[hybrid DFT (HSE06)] BeTlSbCl6 [P3], two-dimensional structure, 1-layer slab (remark: doubtful): ionisation energy = 5.54 eV
[optB88-vdW] Ba3NiO4 [R-3c], Sn substituting for Ni, 1 in 4: total spin magnetic moment of the cell = 6 Bohr magnetons, maximum spin magnetic moment on a single atom = 1.259 Bohr magnetons
[SevenNet-l3i5 (machine-learned potential)] Ti2MoPd [Fm-3m], neutral Mo-on-Pd antisite defect, 32-atom supercell, elemental reference states: E_f = 0.69 eV
[MS1] KAuCl2 [P63/mmc], (11-20) surface, 9.9 Å film: ionisation energy = 6.13 eV
[MGGAC] NbSe2 [P63/mmc], N substituting for Se (site 1 of 2), 12.5% N: electronic density of states near the Fermi level (within about 0.4 eV) = 0.483 states/eV per atom
[N12] R-Nb2O5 [C2/m], (010) surface, 9.6 Å film: theoretical minimum vertical band gap = 2.227 eV; vs expt.: bulk Nb2O5 (orthorhombic, Pbam): band gap = 3.5 eV
[DFT (PBEsol)] LaYGeSe [R3m], substitutional Sb impurity at the Ge site, substituted fraction x = 1/7: electronic density of states near the Fermi level (within about 0.4 eV) = 0.285 states/eV per atom
[BEEF-vdW] 2H-CuAlO2 [P63/mmc], (10-10) surface, 9.9 Å film: ionisation energy = 5.09 eV
[r2SCAN+D3(BJ)-ATM+SOC] Pt5S4Se6 [P-3m1], neutral vacancy on the Pt sublattice (site 3 of 3), 60-atom supercell, elemental reference states (remark: doubtful: it includes the strain energy of another functional's geometry): E_f = 4.31 eV
[DFT (LDA)] YScO2 [R-3m], neutral Y-on-Sc antisite defect, 28-atom supercell, elemental reference states (remark: doubtful: it includes the strain energy of another functional's geometry): E_f = -0.07 eV
[r2SCAN+D3(BJ)] Bi2Se2Te [R3m], two-dimensional structure, layer count 2 (remark: doubtful): E_vac − E_CBM = 4.42 eV
[TASK] olivine-type cobalt(III) phosphate (remark: not the ground state): maximum spin magnetic moment on a single atom = 3.161 Bohr magnetons; vs expt.: ordered moment = 3.1 μB (for Co, neutron powder diffraction)
[DFT (PBEsol)] Sr2Pt4Si3 [I-4m2], (100) surface, 8.3 Å film: theoretical band-gap energy = 0.00 eV
[DFT (r2SCAN)] TiTaW2 [P-3m1], neutral Ti-on-W antisite defect (next to 4 Ta, 3 Ti and 1 W), 36-atom supercell, elemental reference states: E_f = 0.22 eV
[DFT (LDA)] Ti2RhNiSb2 [R3m] (remark: doubtful: it includes the strain energy of another functional's geometry): formation energy = -0.64 eV atom⁻¹
[hybrid DFT (HSE06)] Sc2Fe3Cu [P63/mmc], (10-10) surface, 12.5 Å film (remark: doubtful: it includes the strain energy of another functional's geometry): surface formation energy = 1.53 J/m²
[r2SCAN+rVV10] Ti4N2PSb [P-6m2], substitutional C impurity at the P site, substituted fraction x = 1/4: substitution energy E_sub = 2.20 eV
[SOGGA] PbZnSeTe [P3m1], sheet, 1 layer (remark: doubtful): ionisation energy = 5.58 eV
[hybrid DFT (HSE06)] Ca3Gd4O9 [R3], substitutional In impurity at the Ca site (site 3 of 3), substituted fraction x = 1/6 (remark: doubtful): total spin magnetic moment of the cell = 57 Bohr magnetons
[DFT (r2SCAN)] HfTaC2 [R-3m]: electronic density of states near the Fermi level (within about 0.4 eV) = 0.257 states/eV per atom
[DFT (r2SCAN)] Sc2TeSe [P-6m2], neutral Se-on-Te antisite defect, supercell of 48 atoms: electronic density of states near the Fermi level (within about 0.4 eV) = 0.710 states/eV per atom
[DFT (r2SCAN)] Mg3HfTi2N6 [C2/m], substitutional C impurity at the N site (site 2 of 2), substituted fraction x = 1/18: substitution energy E_sub = 3.97 eV
[DFT (r2SCAN)] Mg2La2Sb2N [I4/mmm], neutral vacancy on the N sublattice, supercell of 35 atoms: electronic density of states near the Fermi level (within about 0.4 eV) = 0.352 states/eV per atom
[r2SCAN+SOC] PtPd9Sn2 [P4/mmm], substitutional In impurity at the Sn site, substituted fraction x = 1/4: electronic density of states near the Fermi level (within about 0.4 eV) = 0.826 states/eV per atom
[hybrid DFT (HSE06)] RbKAuAs [Ama2] (remark: doubtful): harmonic mean of the directional hole effective masses = 1.707 m0
[r2SCAN+D3(BJ)] LuScS2Br2, substitutional Te impurity at the Br site (next to 2 Lu) in a sheet, substituted fraction x = 1/12: total spin magnetic moment of the cell = 1 Bohr magnetons, maximum spin magnetic moment on a single atom = 0.626 Bohr magnetons
[DFT (r2SCAN)] Zr3Rh2AuAl3(10-10) slab [P-62m], thickness t = 6.3 Å: electron work function = 3.93 eV
[HISS] IrSbAs(001) slab [P21/c], thickness t = 11.7 Å: theoretical band-gap energy = 0.00 eV; vs expt.: bulk IrSbAs (phase not stated): band gap = 0.4 eV (ceramic, approximate thermal gap, sintered sample, data up to 800 K, resistivity versus temperature)
[r2SCAN+rVV10] Pb2ZnO2Cl2 [C2/m]: theoretical band-gap energy = 2.88 eV
[hybrid DFT (HSE06)] Ti2Sn [I4/mmm], neutral Ti-on-Sn antisite, 27-atom cell, Sn-rich (remark: doubtful: it includes the strain energy of another functional's geometry): E_f = 1.33 eV
[hybrid DFT (HSE06)] CoTeS [P3m1], two-dimensional structure, layer count 4 (remark: doubtful): electron work function = 4.94 eV
[DFT (PBEsol)] In5GaAl3As9 [P1], far configuration: pair interaction energy (negative = attractive) = -0.020 eV